PBE+U gives Cu2V3BiO8 (space group P-1) a magnetic moment per atom of 0.21 μB per atom. DFT (PBEsol) gives Cr2TaNbO8 (space group Imm2) a volume per atom of 10.7 Å3/atom. PBE+D3 predicts that a 2D slab of SnS2 has a calculated smallest valence-to-conduction band gap at the same k-point of 1.909 eV. In experiments on NbAs (I41md), the bulk modulus is 179.6 GPa (tetragonal, powder, 300 K, high-pressure XRD). DFT (PBE) predicts that NbAs (space group I41md) has a compression modulus of 163 GPa. DFT (PBEsol) gives HfCoPt6 (space group P4/mmm, #123) a volumetric mass density of 19.48 g/cm³, a mean nearest-neighbour distance of 2.736 Å, a unit cell dimension a of 3.922 Å, a cell length c of 7.802 Å and an average of the 12 shortest interatomic distances from the Hf site of 2.796 Å. PBE+D3(BJ) gives Cd7SSe6 (space group Imm2, #44) a volume per atom of 28.3 Å3/atom. When BaGe2P2 (P42mc) is measured, the volume is 24.66 Å³/atom (diffraction). PW91 gives BaGe2P2 (space group I4/mmm) a volume per atom of 24.4 Å3/atom. PBE+rVV10L gives a 2D slab of In6TeSSe4 (remark: doubtful) a valence band maximum below the vacuum level of 5.82 eV. PET-MAD-S 1.6 (machine-learned potential) gives CuInSn2P4 (space group I-4) a stiffness matrix element C44 of 45.73 GPa, a VRH Poisson's ratio of 0.293, an aggregate compressional wave velocity V_P of 4.844 km/s, a v_t (polycrystal) of 2.623 km/s and a Debye temperature derived from elastic moduli of 304.4 K. PBE+D3 predicts that BeCl2 (space group Fm-3m) has a calculated smallest valence-to-conduction band gap at the same k-point of 2.057 eV. PBE+D3(BJ) predicts that NaSbTe2 (space group R-3m, #166) (+1.2% strain applied along the [0001] axis) has a volume per atom of 31.0 Å3/atom. GLLB-SC predicts that SnPtS4 (space group P3m1, #156) has an effective mass of electrons of 0.57 m_0.